DFT results

DFT-PBEsol gives tetragonal TiNiC2 in #129 an average volume per atom of 9.1 Å³ per atom.
DFT-r2SCAN predicts that monoclinic Nb2MoGe2Si4 in #5 (at 6 GPa) has an average volume per atom of 14.2 Å³ per atom.
DFT-PBEsol gives monoclinic Cu2ZnSnSe2Te2 in #5 an average volume per atom of 25.3 Å³ per atom.
DFT-r2SCAN gives CsRbNa2SeS in Pm an average volume per atom of 30.7 Å³ per atom.
In the lab, Cs3AlF6 (Fm-3m) shows a volume of 20.26 Å³/atom (diffraction). DFT-HSE06 predicts that Cs3AlF6 in I4/m has an average volume per atom of 20.3 Å³ per atom.
r2SCAN+rVV10 predicts that monoclinic Al2Te2S3 in #12 has an average volume per atom of 25.9 Å³ per atom.
DFT-HSE06 predicts that hexagonal Pd5AuSn3 in #193 (at 5 GPa) has an average volume per atom of 16.5 Å³ per atom.
optB88-vdW gives orthorhombic CsSnI2Br in #47 an average volume per atom of 44.9 Å³ per atom.
DFT-PBEsol predicts that orthorhombic W2MoCo3 in #25 (-1.2% biaxial strain in the (010) plane) has an average volume per atom of 12.7 Å³ per atom.
HSE06+D3(BJ) gives triclinic C4H8N10S8 in #2 an average volume per atom of 13.5 Å³ per atom.
DFT-r2SCAN predicts that orthorhombic aluminum titanate in #58 has an average volume per atom of 11.7 Å³ per atom.
rVV10 predicts that trigonal NbW3Se7Te in #156 has an average volume per atom of 22.3 Å³ per atom.
DFT-PBEsol gives Mo2NiCo in P4/mmm (remark: doubtful) an average volume per atom of 12.6 Å³ per atom.
PBEsol+D3 predicts that hexagonal RbBeP in #194 has an average volume per atom of 21.5 Å³ per atom.
optPBE-vdW predicts that tetragonal BaLa2O2 in #139 (+2% biaxial strain in the (110) plane) has an average volume per atom of 35.4 Å³ per atom.
EAM (force field) predicts that Ta3W13 in Amm2 (-2% uniaxial strain along [010]) has an average volume per atom of 16.0 Å³ per atom.
DFT-PBEsol gives tetragonal Zr2TiGe2 in #127 an average volume per atom of 17.9 Å³ per atom.
Experimentally, RbNbO3 (P-1) has a volume of 17.27 Å³/atom (diffraction). DFT-HSE06 gives RbNbO3 in P4mm an average volume per atom of 16.5 Å³ per atom.
PBEsol+D3(BJ) gives BaSrO4 in C2/m (at 8 GPa) an average volume per atom of 13.6 Å³ per atom.
PBEsol+U predicts that Ba2UNiO6 in Fm-3m has an average volume per atom of 14.1 Å³ per atom.
r2SCAN+D3(BJ) gives hexagonal TlGaSSe in #186 an average volume per atom of 25.7 Å³ per atom.
DFT-r2SCAN gives CsK2RhO2 in I4/mmm (+1% biaxial strain in the (001) plane) an average volume per atom of 23.9 Å³ per atom.
HSE06+D3 gives ScBi3Sb2Se9 in P3m1 an average volume per atom of 27.7 Å³ per atom.
rev-vdW-DF2 gives monoclinic TiVSn2S8 in #10 an average volume per atom of 20.6 Å³ per atom.